gold(III) chloride (AuCl3) in P2_1/c, #14 (under 1 GPa) was studied in PET-MAD-S 1.6+D3(BJ) (machine-learned potential), where its atomic volume equals 24.1 A^3/atom. When AuCl3 (P21/c) at ambient pressure is measured, the volume is 26.81 Å³/atom (diffraction).

MgAgAs-type ErPtSb was studied in DFT (r2SCAN), where its electronic DOS in a window of about ±0.4 eV centered on the Fermi energy equals 1.403 states/eV per atom, its spin polarization ratio near the Fermi energy equals -95.10 % and its maximum atom-resolved spin moment equals 2.877 μ_B.

Within HSE06+D3(BJ), FeI4 in I-42m, #121 (remark: doubtful: it relaxed to a cell whose proportions differ from the given one's by over 8%) is found to have an electronic DOS in a window of about ±0.2 eV centered on the Fermi energy of 0.444 states/eV per atom, a spin polarization ratio near the Fermi energy of 84.72 % and a maximum atom-resolved spin moment of 3.826 μ_B.

Eu2InBi5 in I4/mmm, #139 was studied in PET-OMat-S (machine-learned potential) (remark: not the ground state), where its Voigt–Reuss–Hill shear modulus equals 13.40 GPa, its Young's modulus (Voigt–Reuss–Hill average) equals 36.47 GPa, its elastic stiffness constant C11 equals 65.00 GPa, its elastic stiffness constant C12 equals 41.24 GPa, its elastic stiffness constant C13 equals 30.88 GPa and its elastic stiffness constant C33 equals 60.10 GPa.

Within DFT-PBEsol, IrPtNi2Al4 in I4mm, #107 is found to have a wavenumber of the lowest-lying optical phonon at the Brillouin zone centre (negative if imaginary) of 92.76 cm⁻¹.

Within DFT-PBEsol, Mn3Ni5 in Cmmm (+1% uniaxial strain along [010]) is found to have a unit-cell parameter a of 6.610 Å, a lattice parameter b of 7.393 Å, a lattice parameter c of 3.707 Å, a crystallographic density Dx of 8.402 g cm⁻³, a mean nearest-neighbour (NN) spacing of 2.443 Å and a minimum distance from Ni to its nearest neighbors of 2.408 Å.

MgSc2SnO6 in P-6m2, #187 was studied in LDA (VWN), where its calculated Eg^dir equals 1.449 eV.

In6GaSb7 in R3 was studied in hybrid DFT (HSE06), where its atomic volume equals 34.1 A^3/atom.

Within r2SCAN-L, CoPt in Pmma (at 20 GPa) is found to have a magnetization M of 1.15 μ_B/atom. In the lab, CoPt (L1_0, P4/mmm) at ambient pressure shows a saturation moment per atom of 0.95 μB (sample only partially ordered, neutron diffraction).

Na2AgTlF6 in R3 (-2% biaxial strain in the (11-20) plane) was studied in PET-MAD-S 1.6 (machine-learned potential), where its atomic volume equals 14.5 A^3/atom.

Within DFT-PBEsol, IrSBr in Pmmn, #59 (remark: doubtful: it includes the strain energy of another functional's geometry) is found to have an E_f of -0.45 eV/atom.

Within r2SCAN+SOC, ordered HfZrMo0.75W0.25Ir in P-43m, #215 is found to have an electronic DOS in a window of about ±0.4 eV centered on the Fermi energy of 0.747 states/eV per atom.

HfTa2S2Se4 in P3m1, #156 was studied in DFT (LDA) (remark: doubtful: it includes the strain energy of another functional's geometry), where its E_f equals -1.04 eV/atom.

Cd2PtSSe2 in P-3m1, #164 was studied in DFT (r2SCAN), where its atomic volume equals 20.6 A^3/atom.

Ti3Pt2NiSi3 in Cc, #9 was studied in DFT-PBEsol, where its E_f equals -0.91 eV/atom.

ordered Sr0.75Ca0.25O in Cmmm, #65 was studied in MACE-MPA-0 (machine-learned potential) (remark: without LO-TO splitting), where its highest-frequency Γ mode without LO–TO splitting equals 435 cm⁻¹.